First-principles data

Compound, Symmetry, System, Functional, Remark, Result, experiment
Ni2P, "P31m, no. 157", "neutral phosphorus-on-nickel antisite defect (P_Ni) (11-fold site), 27-site supercell, μ_P at the P-rich limit", PET-OMAD-S (machine-learned potential), -, formation energy 1.46 eV, -
Mg2CdZnO4, "P4mm, no. 99", -, MACE-MPA-0 (machine-learned potential), -, frequency of the lowest Γ-point optical mode (negative values denote imaginary frequencies) 81.08 cm-1, -
CrBr3, "R-3, no. 148", "two-dimensional (2D) nanosheet, layer number N = 1", DFT (PBEsol), -, CBM depth below vacuum 4.71 eV, -
α-LiGaO2, "R-3m, no. 166", -, HSE06@PBE, -, calculated smallest direct gap 5.920 eV, "LiGaO2 (orthorhombic, Pna21): band gap 5.6 eV"
Ga8Se5S3, "P3m1, no. 156", -, DFT-LDA, -, calculated maximum bandgap in the neighbourhood of the Fermi energy 0.820 eV; calculated gap between the highest occupied and lowest unoccupied levels 0.820 eV, -
WGeSi, "Cmcm, no. 63", "(001) face, 4.6 Å thick film", DFT (PBE), -, vacuum work function 4.93 eV, -
alpha-V2O5, -, -, DFT (PBEsol), -, volume per atom 12.6 A^3/atom, "volume 12.80 Å³/atom (292 K, diffraction)"
SiGe, "P2_1, no. 4", -, DFT (PBEsol), -, volume per atom 19.0 A^3/atom, -
Ga2TeSe, "P3m1, no. 156", "two-dimensional (2D) nanosheet, 2 layers thick", r2SCAN meta-GGA, -, ionization potential (IP) 5.19 eV, -
cristobalite-like GeSe2, "I-42d, no. 122", "(110) face, 8.1 Å thick film", DFT-LDA, doubtful: it includes the strain energy of another functional's geometry, surface energy γ 0.63 J m⁻², -
ZrTi5O6, "P-6, no. 174", -, DFT (PBEsol), doubtful: it includes the strain energy of another functional's geometry, "E_mix (ref. TiO and ZrO, both P-62m) 23.22 meV/atom", -
InGa2Al3N6, "Cm, no. 8", -, DFT (PBE), doubtful: it includes the strain energy of another functional's geometry, ΔHf -0.79 eV atom⁻¹, -
Pb5S4Se, "Immm, no. 71", "(010) face, 11.9 Å thick film", revTPSS, -, CBM depth below vacuum 3.22 eV, -
MnRuP2, "Pmc2_1, no. 26", "(010) face, 18.3 Å thick film", r2SCAN+rVV10, -, net magnetic moment μ 0.43 Bohr magnetons per atom, -
NiPS3, "C2/m, no. 12", -, rVV10, -, largest on-site spin moment 1.178 μ_B, "ordered moment 1.05 μB (monoclinic layered honeycomb, for Ni, quoted from earlier experiment)"
rock-salt NaBr, Fm-3m, -, DFT (PBE), -, length of lattice vector a 6.035 angstrom, "a = 5.94 Å (NaCl structure, x-ray diffraction)"